Calculated properties

According to PET-MAD-S 1.6 (machine-learned potential), RbTlHfF₆ (P312) has a shear modulus (Hill average) of 7.11 GPa, a Young's modulus (Hill average) of 18.97 GPa, an elastic constant C11 of 45.41 GPa, an elastic constant C12 of 32.46 GPa, an elastic constant C13 of 11.91 GPa and an elastic constant C33 of 14.11 GPa.
At the HLE17 level, ZnGeN2 (R-3m) (-1% biaxial strain in the (10-10) plane) shows a calculated band gap of 1.41 eV. Experimentally, unstrained ZnGeN2 (Pna21) has a band gap of 3.2 eV (powder, diffuse reflectance at room temperature).